Compound	Symmetry	Case	experiment	Theory	Remark	Result
Cr1 K1 La1 O3	C2, #5	-	-	PBE+U	-	total magnetic moment per atom 0.0 μB per atom
Mo1 S1 Te1	P3m1, #156	-	-	PBE+D3(BJ)	-	mean atomic volume 20 Å³ per atom
ordered Ge0.8Si0.2	I-4m2, #119	-	-	PBEsol+SOC	doubtful: it includes the strain energy of another functional's geometry	heat of formation 0.0 eV atom⁻¹
ordered GaP0.5Sb0.5	P3m1, #156	-	-	DFT-PBEsol	-	min. optical phonon freq. at Γ (imag. as negative) 47.82 1/cm
ordered InP0.5As0.5	P3m1, #156	-	-	DFT-PBEsol	-	G_Hill 28.22 GPa; polycrystalline Young's modulus (Hill) 73.09 GPa; elastic constant C11 101.5 GPa; elastic constant C12 44.69 GPa; elastic constant C13 31.83 GPa; elastic constant C33 115.3 GPa
EuSnN2	P3m1	-0.8% biaxial strain in the (0001) plane	-	DFT-PBEsol	-	average v_F 0.872 10⁵ m/s; largest on-site spin moment 6.465 μB
Ge4 Ni1 Pd2 Pt1	Pm, #6	biaxially strained by -3% in the (001) plane	-	AM05	-	average DOS within approximately ±0.2 eV of the Fermi level 0.338 states/eV per atom; strain energy 18.20 meV atom⁻¹; mean biaxial stress (tension positive) -6.352 GPa
CuBiS2	R-3m	-	CuBiS2 (Pnma): formation enthalpy -138.2 kJ/mol, or -0.3581 eV/atom (298 K, EMF)	SevenNet-0 (machine-learned potential)	-	heat of formation -0.2 eV atom⁻¹
Hf1 S1 Se1	P3m1, #156	-	-	PBE+D3(BJ)	-	mean atomic volume 23 Å³ per atom
La3 Sn4	Cmcm, #63	-1.5% [010] uniaxial strain	-	DFT-PBE	-	average DOS within approximately ±0.4 eV of the Fermi level 0.531 states/eV per atom; strain energy 1.838 meV atom⁻¹; applied uniaxial stress (σ > 0 for tension) -1.220 GPa
dolomite-type SrB2SnO6	-	-	volume 11.82 Å³/atom (diffraction)	DFT-PBE	-	mean atomic volume 12 Å³ per atom
SnC (tin carbide)	P63/mmc, #194	-	-	DFT-PBEsol	-	elastic constant C44 78.53 GPa
Ru2NiAl3	Pmmm	+2.25% uniaxial strain along [100]	-	r2SCAN+rVV10	-	average DOS within approximately ±0.4 eV of the Fermi level 0.320 states/eV per atom; strain energy 5.498 meV atom⁻¹; applied uniaxial stress (σ > 0 for tension) 6.012 GPa
O6 Pb1 Sr1 Ti2	P4mm, #99	-1.5% [110] uniaxial strain	-	rVV10	-	strain energy 2.147 meV atom⁻¹; applied uniaxial stress (σ > 0 for tension) -3.564 GPa
antiperovskite lithium oxybromide	-	-	-	PBE+D3	-	min. optical phonon freq. at Γ (imag. as negative) 166.5 1/cm
tetragonal strontium titanate	-	biaxially strained by -2% in the (001) plane	-	DFT (LDA)	doubtful	harmonic average of the effective mass of holes over crystal directions 3.219 m_e
O6 Sr2 V1 Zr1	P4/mmm, #123	biaxially strained by +4.5% in the (001) plane	-	WC	doubtful: it includes the strain energy of another functional's geometry	strain energy 79.04 meV atom⁻¹
zinc-blende AlAs	F-43m	+0.75% biaxial strain in the (001) plane	unstrained AlAs (F-43m): smallest direct gap 3.01 eV (300 K)	GW (G0W0 from LDA)	-	computed minimum direct band gap 2.178 eV
Al2 As3 Ga4 P3	Cm, #8	-	-	PBE+D3(BJ)	doubtful: it includes the strain energy of another functional's geometry	heat of formation -0.4 eV atom⁻¹
Ir1 Ru1	R-3m, #166	-	-	DFT (r2SCAN)	-	computed band gap 0.0 eV
Sr4V2O9	P63/m	-	-	PBE+U	-	largest on-site spin moment 0.000 μB
Al1 B1 P2	P-3m1, #164	-	-	DFT-PBEsol	-	average DOS within approximately ±0.2 eV of the Fermi level 0.314 states/eV per atom
diamond cubic silicon	Fd-3m, #227	-	shear modulus 68.9 GPa, Young's modulus 163 GPa, C11 165.64 GPa (diamond, single crystal), C12 63.9 GPa (diamond, 300 K), C44 79.6 GPa (diamond, single crystal, pure), Poisson's ratio 0.27 (diamond, single crystal, 300 K)	CHGNet 0.3.0 (machine-learned potential)	-	G_Hill 41.96 GPa; polycrystalline Young's modulus (Hill) 104.9 GPa; elastic constant C11 118.3 GPa; elastic constant C12 45.74 GPa; elastic constant C44 46.24 GPa; Hill-averaged Poisson ratio 0.250
Bi1 Cu6 In1	Pmm2, #25	biaxially strained by +3.6% in the (001) plane	-	SCAN	-	average DOS within approximately ±0.2 eV of the Fermi level 0.285 states/eV per atom